## orthorhombic barium chromate(VI) (BaCrO4) (Pnma, no. 62)
optB88-vdW results
mean atomic volume: 15 Å^3/atom
expt.: volume = 15.38 Å³/atom (diffraction)

## HoRh2 (Fd-3m)
AM05 results
lattice parameter a: 7.406 Å
expt.: a = 7.426 Å (C15 Cu2Mg type)

## A15 Cr3Ga (Pm-3n)
r2SCAN+D3 results
lattice parameter a: 4.822 Å
expt.: a = 4.64 Å (Cr3Si type)

## cubic vacancy-ordered double perovskite rubidium hexaiodotellurate(IV), on the r2SCAN+rVV10 structure
G0W0@HSE06 results
computed energy gap: 2.3 eV
expt.: Rb2TeI6 (P4/mnc): optical gap = 1.43 eV (optical)

## scacchite (manganous chloride)
optB86b-vdW results
formation energy: -1.3 eV/atom
expt.: formation enthalpy = -481.3 kJ/mol (hexagonal)

## CsYZnSe3 (Cmcm), on the r2SCAN+rVV10 structure
HISS results
computed lowest direct bandgap: 3.53 eV
expt.: band gap = 2.41 eV (orthorhombic, single crystal, (010) face)

## rhombohedral hexaboron monoxide (B6O) (R-3m, no. 166)
AM05 results
lattice parameter a: 5.367 Å
length of lattice vector c: 12.261 Å
expt.: a = 5.367, c = 12.325 Å

## rock-salt ThN (Fm-3m)
OFR2 results
mean atomic volume: 17 Å^3/atom
expt.: volume = 17.07 Å³/atom (diffraction)

## cubic perovskite thallium manganese trichloride (Pm-3m, no. 221)
vdW-DF3-opt2 results
lattice parameter a: 4.952 Å
expt.: a = 5.02 Å (G0, cubic perovskite, 330 K)

## wakefieldite (cerium(III) vanadate)
HSE06+D3 results
lattice parameter a: 7.328 Å
length of lattice vector c: 6.449 Å
expt.: a = 7.377, c = 6.485 Å (zircon, powder x-ray diffraction)

## alpha-stannous sulfide, on the r2SCAN+rVV10 structure
DFT-HSE06 results
remark: on the structure from r²SCAN+rVV10, of the electrons alone, at long wavelengths
refraction index: 3.45
birefringence Δn: 0.259
expt.: SnS (Pnma): refractive index = 3.6 (single crystal, doped, infrared reflectivity)

## alpha-strontium metasilicate (C2/c, no. 15)
optB86b-vdW results
formation energy: -3.2 eV/atom
expt.: formation enthalpy = -3.3868 eV/atom (298 K)

## diamond-cubic Ge (Fd-3m)
PET-OMAD, harmonic, on a structure that the potential relaxed and DFT didn't results
remark: without LO-TO splitting
highest Γ-point phonon frequency: 284 cm⁻¹
expt.: highest zone-centre phonon = 301 cm⁻¹ (Raman spectroscopy)

## rock-salt magnesium monosulfide (Fm-3m, no. 225)
PBE+D3 results
bulk modulus K: 81 GPa
expt.: bulk modulus = 78.9 GPa (powder, high-pressure equation of state)

## orthorhombic Cs2ZnGe3Te8 (P212121, no. 19)
DFT (LDA) results
lattice parameter a: 7.993 Å
b-axis length: 12.628 Å
length of lattice vector c: 18.409 Å
expt.: a = 8.134, b = 13.114, c = 18.826 Å (293 K, diffraction, on the paper's own axes)

## orthorhombic Cs4Ge(P2Se6)2 (Pca21, no. 29)
r2SCAN+rVV10 results
formation energy: -0.7 eV/atom